Co<sub>7</sub>Ni<sub>5</sub> intermetallic (Pmm2), +3% strain applied along the [001] axis by HSE06 => D(E) averaged from about 0.4 eV below to about 0.4 eV above E<sub>F</sub> 0.305 states/eV per atom, DOS spin polarization near E<sub>F</sub> -26.58 %, maximum local spin moment 2.231 Bohr magnetons
CeSn intermetallic (Cmcm), with the lattice vectors of CeGa by PBEsol (remark: doubtful) => D(E) averaged from about 0.2 eV below to about 0.2 eV above E<sub>F</sub> 3.545 states/eV per atom
Co<sub>2</sub>Cu<sub>3</sub>Pt<sub>3</sub> intermetallic (Pm) by PBEsol+DMFT => calculated E<sub>g</sub> 0.00 eV
ordered W<sub>1.5</sub>Mo<sub>0.5</sub>CuAl<sub>5</sub> (P4/mmm), biaxial ε<sub>∥</sub> = -1%, (001) plane by PET-OMat-S (machine-learned potential) => average volume per atom 14.6 A^3/atom
hafnium niobium phosphide HfNb<sub>2</sub>P (Cmcm) by BEEF-vdW => calculated E<sub>g</sub> 0.00 eV
LiO2Br (Cmcm) by rev-vdW-DF2 => calculated density 3.344 g/cm³, ⟨d<sub>NN</sub>⟩ 1.827 Å, lattice parameter along the a axis 5.438 Å, lattice parameter b 7.066 Å, cell parameter along the c axis 6.145 Å, mean bond length between the Br site and its 2 nearest neighbours 1.763 Å
CHCl<sub>3</sub> (P6<sub>3</sub>), P = 3 GPa by optPBE-vdW => conduction-band effective mass 1.44 m0
TiFeNiAl (F-43m) by PBEsol => average volume per atom 12.1 A^3/atom
iron iridium nitride Fe<sub>3</sub>IrN (Pm-3m) by HSE06 => calculated E<sub>g</sub> 0.00 eV
Co3CuIn4 (P3m1) by rVV10 => magnetic moment 0.60 μ_B/atom
magnesium bismuth oxide MgBi<sub>2</sub>O<sub>6</sub> (P-31m) by PBEsol+D3 => Hill shear modulus 46.45 GPa, Young's modulus (Voigt–Reuss–Hill average) 121.9 GPa, elastic modulus C<sub>11</sub> 210.2 GPa, elastic modulus C<sub>12</sub> 113.8 GPa, elastic modulus C<sub>13</sub> 74.90 GPa, elastic modulus C<sub>33</sub> 108.6 GPa
C4H10N2O4 (P212121), at 8 GPa by HSE06+D3(BJ) => calculated smallest direct gap 6.753 eV; vs measured: C4H10N2O4 (P212121) at ambient pressure: optical gap 5.1 eV (single crystal, UV-vis absorbance and diffuse reflectance edge)
lanthanum gold mercury silicide La<sub>2</sub>AuHgSi<sub>2</sub> (P-6m2) by r2SCAN => average volume per atom 24.2 A^3/atom
TaTi2S2Se4 (Cm), -1% biaxial strain in the (001) plane by HSE06+D3(BJ) => calculated E<sub>g</sub> 0.00 eV
ReNi<sub>7</sub> intermetallic (Fm-3m) by PBEsol+DMFT => maximum long-time d-shell magnetic moment in the paramagnetic phase 0.477 Bohr magnetons, largest instantaneous d-shell magnetic moment 1.046 Bohr magnetons, quasiparticle mass enhancement 1.659
ordered Hg<sub>0.2</sub>Zn<sub>0.8</sub>S<sub>0.2</sub>Se<sub>0.8</sub> (I-4m2) by PBEsol => calculated density 5.866 g/cm³, ⟨d<sub>NN</sub>⟩ 2.434 Å, lattice parameter along the a axis 4.004 Å, cell parameter along the c axis 28.61 Å, mean bond length between the Hg site and its 4 nearest neighbours 2.634 Å
scheelite-type LuVO<sub>4</sub> by PET-OMAD-S+D3(BJ) (machine-learned potential) => average volume per atom 11.0 A^3/atom; vs measured: LuVO4 (I41/amd): volume 12.80 Å³/atom (298 K, diffraction)
Mo<sub>3</sub>S<sub>5</sub>Te (P3m1) by rev-vdW-DF2 => formation energy -0.65 eV atom⁻¹
Sr<sub>2</sub>TeSe<sub>2</sub> (I4/mmm), P = 4 GPa by LAK => average volume per atom 29.3 A^3/atom
Sc<sub>4</sub>PtAg<sub>2</sub>Ga intermetallic (R-3m) by r2SCAN => calculated density 7.221 g/cm³, ⟨d<sub>NN</sub>⟩ 2.861 Å, lattice parameter along the a axis 4.756 Å, cell parameter along the c axis 23.25 Å, mean bond length between the Ag site and its 14 nearest neighbours 3.106 Å
C<sub>8</sub>H<sub>2</sub>Cl<sub>4</sub>O<sub>4</sub> (C2/m), P = 4.5 GPa by HSE06+D3 (remark: doubtful) => conduction-band effective mass 1.95 m0
titanium silicide Ti<sub>3</sub>Si (Pmmn) by PBEsol => D(E) averaged from about 0.2 eV below to about 0.2 eV above E<sub>F</sub> 0.752 states/eV per atom
Au<sub>2</sub>CuZn intermetallic (P4/mmm) by r2SCAN+D3(BJ) => D(E) averaged from about 0.2 eV below to about 0.2 eV above E<sub>F</sub> 0.260 states/eV per atom
CuBS<sub>2</sub> (P2<sub>1</sub>) by PBEsol => polycrystalline transverse sound velocity 3.244 km s⁻¹, Debye temperature (elastic) 434.2 K
LaAu<sub>2</sub>Li<sub>2</sub> intermetallic (I4/mmm), biaxial ε<sub>∥</sub> = +1.6%, (001) plane by r2SCAN => ε<sub>zz</sub> (z normal to the (001) plane) -1.510 %
L21 Co<sub>2</sub>FeSi by PBEsol+SOC => maximum local spin moment 2.668 Bohr magnetons, magnitude of the largest atomic orbital magnetic moment 0.068 Bohr magnetons; vs measured: ordered moment 2.6 μB (L2_1 full Heusler, for Fe, 300 K, XMCD at L2)
ZnTlN<sub>3</sub>O<sub>6</sub> (R3) by mTASK (remark: doubtful) => conduction-band effective mass 4.67 m0
yttrium scandium oxide YSc<sub>3</sub>O<sub>6</sub> (R-3) by MS-B86bl => average volume per atom 13.6 A^3/atom
HfGeN<sub>2</sub>O (Cc), biaxial ε<sub>∥</sub> = -1%, (001) plane by PBEsol => calculated smallest direct gap 3.434 eV
Pb4SSe2Te (C2/m), -0.75% biaxial strain in the (001) plane by rev-vdW-DF2 (remark: doubtful: the gap is so narrow that the bands may be inverted) => hole effective mass m<sub>h</sub>* harmonically averaged over directions 0.113 m0
AlAsSe (P2<sub>1</sub>/m) by r2SCAN+D3(BJ) => conduction-band effective mass 0.28 m0
Nb2WMo4 (Fmm2) by LAK => D(E) averaged from about 0.2 eV below to about 0.2 eV above E<sub>F</sub> 0.510 states/eV per atom